NbW5Ta2 in I4/mmm, on the lattice of NbW5Mo2 | r2SCAN meta-GGA | bulk resistivity at room temperature 3.6 micro-ohm cm
Ir7Cd in Fm-3m, on the lattice of Ir7In | r2SCAN meta-GGA | bulk resistivity at room temperature 10.5 micro-ohm cm
Heusler YPd2Sn, at 10 GPa | r2SCAN meta-GGA | bulk resistivity at room temperature 60.0 micro-ohm cm; vs observed: YPd2Sn (Fm-3m) at ambient pressure: resistivity 70.45 μΩ cm (polycrystal, 300 K, ac van der Pauw four-probe)
orthorhombic HfTaC2 in Pmmn, orthorhombic | DFT (PBEsol) | bulk resistivity at room temperature 16.9 micro-ohm cm
orthorhombic Y2HfNiCu2Al3 in Amm2, orthorhombic | DFT (PBEsol) | bulk resistivity at room temperature 58.7 micro-ohm cm
LaZrPd2Sb2 in P-3m1 | DFT (PBEsol) | bulk resistivity at room temperature 97.2 micro-ohm cm
trigonal TaWMo2N4 in P-3m1, trigonal, at 12 GPa | DFT (PBEsol) | bulk resistivity at room temperature 12.3 micro-ohm cm
cubic Ti6AuPd in Pm-3, cubic | r2SCAN meta-GGA | bulk resistivity at room temperature 56.6 micro-ohm cm
orthorhombic Si3C in Pmn21, orthorhombic, -1% biaxial strain in the (100) plane | DFT (PBEsol) (remark: doubtful) | bulk resistivity at room temperature 99.7 micro-ohm cm
tetragonal YRh2B2C in I4/mmm, tetragonal | r2SCAN meta-GGA | bulk resistivity at room temperature 18.3 micro-ohm cm
hexagonal ZrPdGa in P-6m2, hexagonal | DFT (PBEsol) | bulk resistivity at room temperature 39.3 micro-ohm cm
tetragonal LaPtZnAl2 in I4mm, tetragonal, on the lattice of SrPtZnAl2 | DFT (PBEsol) | bulk resistivity at room temperature 25.3 micro-ohm cm
cubic TaNiSi in F-43m, cubic, +2% biaxial strain in the (001) plane, other dimensions held | r2SCAN meta-GGA (remark: doubtful) | bulk resistivity at room temperature 74.8 micro-ohm cm
orthorhombic Ta3W2Mo in Cmm2, orthorhombic | r2SCAN meta-GGA | bulk resistivity at room temperature 9.8 micro-ohm cm
cubic ReO3, +1% uniaxial strain along [111] | DFT (PBEsol) | bulk resistivity at room temperature 5.2 micro-ohm cm; vs observed: unstrained ReO3 (Pm-3m): resistivity 6.95 μΩ cm (300 K)
rhombohedral LaPd2Sb in R-3m, rhombohedral | DFT (PBEsol) (remark: doubtful) | bulk resistivity at room temperature 27.6 micro-ohm cm
cubic Cd2Y in Fd-3m, cubic | DFT (PBEsol) | bulk resistivity at room temperature 51.5 micro-ohm cm
trigonal MoVRuC in P-3m1, trigonal | r2SCAN meta-GGA | bulk resistivity at room temperature 41.8 micro-ohm cm
tetragonal KSrNb2O6 in P4/mmm, tetragonal | r2SCAN meta-GGA | bulk resistivity at room temperature 14.0 micro-ohm cm
tetragonal MgRu2Al3 in P4/mmm, tetragonal | DFT (PBEsol) | bulk resistivity at room temperature 8.5 micro-ohm cm
tetragonal SrZn2 in I41/amd, tetragonal | r2SCAN meta-GGA | bulk resistivity at room temperature 31.8 micro-ohm cm
TaW2CN2 in Amm2 | r2SCAN meta-GGA | bulk resistivity at room temperature 35.6 micro-ohm cm
hexagonal Ta2PtAl3 in P63/mmc, hexagonal | DFT (PBEsol) | bulk resistivity at room temperature 18.5 micro-ohm cm
hcp Mg, -2.4% uniaxial strain along [11-20] | r2SCAN meta-GGA | bulk resistivity at room temperature 4.0 micro-ohm cm; vs observed: unstrained Mg (hcp, P63/mmc): resistivity 4.46 μΩ cm (273 to 293 K)
Zr2C in P-3m1, on the lattice of Ta2C | DFT (PBEsol) | bulk resistivity at room temperature 21.4 micro-ohm cm
cubic Zr6CuGa in Pm-3, cubic | DFT (PBEsol) | bulk resistivity at room temperature 52.2 micro-ohm cm
hexagonal V4C2AsSe in P-6m2, hexagonal | r2SCAN meta-GGA | bulk resistivity at room temperature 47.6 micro-ohm cm
hexagonal CoGe2Al6 in P-62m, hexagonal | DFT (PBEsol) | bulk resistivity at room temperature 13.1 micro-ohm cm
Nb2W2CN in I-4m2 | r2SCAN meta-GGA | bulk resistivity at room temperature 22.8 micro-ohm cm
rhombohedral Ti4Pt in R-3m, rhombohedral | r2SCAN meta-GGA | bulk resistivity at room temperature 58.7 micro-ohm cm
cubic CoNi3Si8 in Pm-3m, cubic, -2.25% uniaxial strain along [110] | r2SCAN meta-GGA | bulk resistivity at room temperature 7.5 micro-ohm cm
LaScZn2 in Fm-3m | DFT (PBEsol) | bulk resistivity at room temperature 104.2 micro-ohm cm